DFT results

According to DFT (PBEsol), As_Ge (site 3 of 5) in monoclinic GeSi (space group Cm) (x_As = 10%) has an a-axis length of 20.32 angstrom, a b-axis lattice constant of 3.938 angstrom, a c-axis lattice parameter of 5.550 angstrom, an average nearest-neighbor distance at the 4-coordinate dopant site of 2.443 angstrom and a volume change per atom of -0.268 %.
At the DFT (PBEsol) level, a (110)-oriented film of zinc sulphide (~10 Å thick) shows an a-axis length of 3.786 angstrom, a b-axis lattice constant of 5.355 angstrom, a mean nearest-neighbour distance of 2.278 angstrom and an out-of-plane distance between the outermost atoms of 7.860 angstrom.
At the DFT (r2SCAN) level, Mg_Cu (site 1 of 4) in monoclinic Cu7InO4 (space group C2/m) (1 in every 14 substituted) shows an a-axis length of 6.022 angstrom, a b-axis lattice constant of 5.957 angstrom, a c-axis lattice parameter of 9.822 angstrom, an average nearest-neighbor distance at the 2-coordinate dopant site of 1.928 angstrom and a volume change per atom of -0.762 %.
At the DFT (PBE) level, CoAgAs4 (space group R-3m) shows an a-axis length of 4.215 angstrom and a c-axis lattice parameter of 21.78 angstrom.
At the DFT-LDA level, Sn_In (next to 4 As) in tetragonal AsIn2Sb (space group P-4m2) (x_Sn = 25%) shows an a-axis length of 4.521 angstrom, a c-axis lattice parameter of 12.24 angstrom, an average nearest-neighbor distance at the 4-coordinate dopant site of 2.668 angstrom and a volume change per atom of 2.413 %.
According to DFT (r2SCAN), SnSi5N8 (space group Pm) has an a-axis length of 7.716 angstrom, a b-axis lattice constant of 2.985 angstrom, a c-axis lattice parameter of 7.855 angstrom and a β (conventional cell) of 119.0 deg.
At the DFT (r2SCAN) level, tetragonal AgLaSb2 (space group P4/nmm) shows an a-axis length of 4.403 angstrom and a c-axis lattice parameter of 11.09 angstrom. In the lab, it shows a = 4.391, c = 10.848 Å (tetragonal ZrCuSi2-type, powder XRD).
At the DFT (PBEsol) level, Pt substituting for Co (site 2 of 2) in MgCo2 (space group P63/mmc) (1 in 24) shows an a-axis length of 4.771 angstrom, a c-axis lattice parameter of 7.770 angstrom, an average nearest-neighbor distance at the 6-coordinate dopant site of 2.505 angstrom and a volume change per atom of 1.516 %.
According to PBE+D3(BJ), Cr_W in hexagonal S4TaW (space group P-6m2) (1 in every 4 substituted) (remark: doubtful) has an a-axis length of 3.216 angstrom, a c-axis lattice parameter of 11.99 angstrom, an average nearest-neighbor distance at the 6-coordinate dopant site of 2.346 angstrom and a volume change per atom of -1.030 %.
At the DFT (PBEsol) level, monoclinic SiSn9 (space group Cm) shows an a-axis length of 7.875 angstrom, a b-axis lattice constant of 4.547 angstrom and a c-axis lattice parameter of 18.78 angstrom.
According to DFT (PBE), Ti4NbN5 (space group R-3m) has an a-axis length of 3.019 angstrom and a c-axis lattice parameter of 37.37 angstrom.
At the DFT (PBEsol) level, Ag_Cd in trigonal CdMgS2 (space group P3m1) (1 in every 9 substituted) shows an a-axis length of 4.056 angstrom, a c-axis lattice parameter of 6.604 angstrom, an average nearest-neighbor distance at the 4-coordinate dopant site of 2.477 angstrom and a volume change per atom of -0.604 %.
At the DFT (r2SCAN) level, Cd_In in indium(III) nitride (x_Cd = 5.56%) shows an a-axis length of 3.552 angstrom, a c-axis lattice parameter of 5.743 angstrom, an average nearest-neighbor distance at the 4-coordinate dopant site of 2.252 angstrom and a volume change per atom of 0.321 %.
According to DFT (r2SCAN), Ti3CN2 (space group P-3m1) has an a-axis length of 3.016 angstrom and a c-axis lattice parameter of 7.385 angstrom.
According to DFT-LDA, Nb substituting for Mo (site 1 of 2) in MoN (space group P63/mmc) (1 in 16) has an a-axis length of 2.822 angstrom, a c-axis lattice parameter of 11.25 angstrom, an average nearest-neighbor distance at the 6-coordinate dopant site of 2.137 angstrom and a volume change per atom of 0.489 %.
According to DFT (PBEsol), Pd substituting for Ir (next to 8 Ir and 4 Li) in LiIr3 (space group Imm2) (3.7% Pd) has an a-axis length of 2.668 angstrom, a b-axis lattice constant of 8.679 angstrom, a c-axis lattice parameter of 4.655 angstrom, an average nearest-neighbor distance at the 12-coordinate dopant site of 2.675 angstrom and a volume change per atom of 0.025 %.
At the DFT (PBEsol) level, trigonal Al2C2Cr3Ti (space group P3m1) shows an a-axis length of 2.865 angstrom and a c-axis lattice parameter of 12.82 angstrom.
At the DFT (PBEsol) level, orthorhombic Fe3NiSi2 (space group Amm2) shows an a-axis length of 3.886 angstrom, a b-axis lattice constant of 3.886 angstrom, a c-axis lattice parameter of 8.430 angstrom, a density of 7.367 g/cc, a mean nearest-neighbour distance of 2.352 angstrom and a minimum distance between any two atoms of 2.336 angstrom.
At the DFT (r2SCAN) level, hexagonal pentatantalum trisilicide (space group P63/mcm) shows an a-axis length of 7.497 angstrom and a c-axis lattice parameter of 5.242 angstrom. In the lab, Ta5Si3 (P63/mcm) shows a = 7.459, c = 5.215 Å (Mn5Si3 type, Nowotny phase).
According to DFT (r2SCAN), Nb_W in hexagonal tungsten(VI) oxide (space group P6/mmm) (x_Nb = 11.1%) has an a-axis length of 7.437 angstrom, a c-axis lattice parameter of 3.824 angstrom, an average nearest-neighbor distance at the 6-coordinate dopant site of 1.960 angstrom and a volume change per atom of 1.043 %.
According to DFT (PBEsol), rhombohedral InO3Sc (space group R3c) has an a-axis length of 5.410 angstrom, a c-axis lattice parameter of 14.44 angstrom, a density of 5.657 g/cc, a mean nearest-neighbour distance of 2.074 angstrom and an average distance d_avg from In to the 6 nearest atoms of 2.199 angstrom.
At the r2SCAN+D3(BJ) level, As_Se (site 7 of 7) in trigonal Pt3S3Se7Zr2 (space group P3m1) (x_As = 14.3%) shows an a-axis length of 3.704 angstrom, a c-axis lattice parameter of 27.07 angstrom, an average nearest-neighbor distance at the 3-coordinate dopant site of 2.469 angstrom and a volume change per atom of -2.019 %.
According to DFT (PBEsol), Al_Si in orthorhombic GeO4Si (space group Cmmm) (1 in every 4 substituted) has an a-axis length of 6.122 angstrom, a b-axis lattice constant of 6.137 angstrom, a c-axis lattice parameter of 2.805 angstrom, an average nearest-neighbor distance at the 6-coordinate dopant site of 1.881 angstrom and a volume change per atom of 1.863 %.
At the DFT (PBE) level, Co substituting for Fe in FeB4 (space group Pnnm) (1 in 8) shows an a-axis length of 4.536 angstrom, a b-axis lattice constant of 5.286 angstrom, a c-axis lattice parameter of 2.995 angstrom, an average nearest-neighbor distance at the 12-coordinate dopant site of 2.152 angstrom and a volume change per atom of 0.048 %.